When ordered Ba0.5Ca0.5TiO3 (Fm-3m, No. 225) (constrained to the BaSrTi2O6 lattice) is calculated with DFT (PBEsol) (remark: doubtful), the reciprocal of the direction-averaged inverse hole effective mass is 1.141 m_0.

When TiSiO4 (P2, No. 3) (ε_[010] = +1.5%, uniaxial) is calculated with PBE0, the computed E_g is 6.46 eV.

When ordered Si0.5Sn0.5 (P6_3/mmc, No. 194) is calculated with SCAN (remark: doubtful: it includes the strain energy of another functional's geometry), the structural energy difference relative to the P3m1 form is 320.9 meV/atom.

When Ge3Si11 (Imm2, No. 44) (ε_[100] = +3%, uniaxial) is calculated with Tersoff (force field), the energy relative to the unstrained structure is 8.122 meV/atom and the stress along the uniaxial loading direction (positive for tension) is 4.255 GPa.

When In2SbBi (R3m, No. 160) (+0.8% (0001) biaxial strain) is calculated with PET-OMAD-S (machine-learned potential), the mean atomic volume is 36.6 Å³/atom.

When Ga2NP (P-6m2, No. 187) is calculated with rSCAN, the computed E_g is 0.00 eV.

We ran DFT (PBEsol) on calcium manganese vanadium oxide (Ca2MnVO6) (P4/mmm, No. 123) and found that its crystallographic density D_x is 4.480 g/cm^3, its mean nearest-neighbour distance is 2.005 Å, its cell parameter a is 3.758 Å, its cell parameter along the c axis is 7.403 Å and its mean Ca-site bond distance (CN = 12) is 2.645 Å.

We ran WC on PtCu2Al2 (R3m) and found that its density of electronic states g(E) within roughly 0.2 eV on either side of the Fermi level is 0.394 states/eV per atom.

When intermetallic MnFe2Pd3 (P2/m, No. 10) is calculated with PET-OMat-S (machine-learned potential), the mean atomic volume is 14.2 Å³/atom.

When barium strontium lead oxide (BaSr2Pb3O9) (P-3m1, No. 164) (constrained to the BaSr2Ti3O9 lattice) is calculated with DFT (PBE), the mean nearest-neighbour distance is 2.133 Å and the mean Pb-site bond distance (CN = 6) is 1.983 Å.

When lead zirconium titanium oxide (Pb3ZrTi2O9) (Cmm2, No. 35) (under 5 GPa pressure) is calculated with DFT (PBE) (remark: doubtful), the b is 16.79 Å, the d_min(Zr–first shell) is 1.986 Å and the volumetric change is -7.603 %.

When barium lead zirconium oxide (BaPbZr2O6) (Pmm2, No. 25) (+1% uniaxial deformation along [010], cell otherwise fixed) is calculated with r2SCAN meta-GGA, the computed min. direct gap is 4.089 eV.

When titanium tantalum germanide (TiTaGe2) (P4/mmm, No. 123) is calculated with WC, the density of electronic states g(E) within roughly 0.2 eV on either side of the Fermi level is 0.699 states/eV per atom and the ⟨v_F⟩ is 3.937 10⁵ m/s.

We ran DFT (PBE) on In2PSb (P-4m2) and found that its elastic modulus C44 is 29.81 GPa, its Poisson's ratio (Hill) is 0.280, its estimated Vickers hardness (empirical correlation) is 3.566 GPa, its polycrystalline longitudinal sound velocity is 3.898 km/s, its polycrystalline transverse sound velocity is 2.155 km/s and its Debye temperature from elastic wave velocities is 227.0 K.

We ran CHGNet 0.3.0 (machine-learned potential) on potassium iron sulfide (KFe2S6) (Fd-3m, No. 227) (under 8 GPa pressure) (remark: not the ground state) and found that its mean atomic volume is 17.2 Å³/atom.

When Ti2CN (P4/mmm, No. 123) (+2% (001) biaxial strain) is calculated with DFT (PBEsol), the lattice strain perpendicular to the (001) planes is -0.786 %.

We ran r²SCAN+D3(BJ) on ordered In0.5Al0.5P0.5Sb0.5 (R3m, No. 160) (+1% (0001) biaxial strain) and found that its mean atomic volume is 27.5 Å³/atom.

We ran GFN1-xTB (tight binding) on NbW2Mo3S6Se6 (P-62m) (+1.5% uniaxial strain along [0001]) and found that its density of electronic states g(E) within roughly 0.4 eV on either side of the Fermi level is 0.294 states/eV per atom, its energy relative to the unstrained structure is 0.904 meV/atom and its stress along the uniaxial loading direction (positive for tension) is 1.058 GPa.

When intermetallic CoAl (R-3m, No. 166) (nonmagnetic calculation) is calculated with DFT (PBE), the density of electronic states g(E) within roughly 0.4 eV on either side of the Fermi level is 1.084 states/eV per atom and the ΔE vs. the FM-initialized calculation is 19.39 meV per Co atom.

We ran DFT (PBEsol) on InGaAlP3 (P3m1) (+3% biaxial strain in the (0001) plane, other dimensions held) (remark: without LO-TO splitting) and found that its highest Γ-point phonon frequency is 411 cm-1.

When ordered Ga0.5Al1.5O3 (R-3, No. 148) (R-3 chemical order, 12% hetero-pairs) is calculated with DFT (PBE) (remark: doubtful: it includes the strain energy of another functional's geometry), the ΔH_f is -2.64 eV atom⁻¹.

When cubic perovskite HfSrO3 is calculated with DFT (PBE), the m_e* is 0.48 m_0.

When K2TaSbO6 (Fm-3m) is calculated with AM05, the mean atomic volume is 12.8 Å³/atom.

We ran PBEsol+D3 on ordered SnS1.25Se0.75 (Cm, No. 8) and found that its computed min. direct gap is 0.450 eV. As measured, SnS1.25Se0.75 (alloy, P-3m1) has an optical gap of 1.71 eV (300 K, piezoreflectance).

We ran GW (G₀W₀@PBEsol) on sodium copper sulfide (NaCuS) (P4/nmm, No. 129) (+3% (001) biaxial strain) and found that its computed min. direct gap is 0.855 eV.

We ran PET-OMat-S (machine-learned potential) on orthorhombic MgSiN2 (Pna2_1, No. 33) (ε_[010] = -1.2%, uniaxial) and found that its energy relative to the unstrained structure is 1.058 meV/atom and its stress along the uniaxial loading direction (positive for tension) is -2.643 GPa.

When intermetallic Eu2SmAl (Imma, No. 74) is calculated with PBE+U, the ΔH_f is -0.05 eV atom⁻¹.

We ran PET-MAD-S 1.6 (machine-learned potential) on Sc2LaS4I (P4/mmm, No. 123) (remark: without LO-TO splitting) and found that its highest Γ-point phonon frequency is 300 cm-1.

When tantalum vanadium sulfide (TaVS5) (I4mm, No. 107) is calculated with AM05, the density of electronic states g(E) within roughly 0.2 eV on either side of the Fermi level is 0.593 states/eV per atom.

When intermetallic FeCo3 (P4/mmm, No. 123) (-1% (100) biaxial strain) is calculated with PET-OMat-S (machine-learned potential), the energy relative to the unstrained structure is 2.275 meV/atom and the average in-plane normal stress (+ tensile, − compressive) is -3.292 GPa.

When ordered In0.5Ga0.5N (P3m1, No. 156) (-1.5% uniaxial deformation along [11-20], cell otherwise fixed) is calculated with DFT (PBEsol), the mean nearest-neighbour distance is 1.983 Å, the d_min(In–first shell) is 2.094 Å and the distance from indium to the furthest atom in its first coordination sphere is 2.162 Å.

When ordered Ta0.5Nb0.5P (Imm2, No. 44) is calculated with PET-MAD-S 1.6 (machine-learned potential), the bulk modulus B_0 is 170 GPa.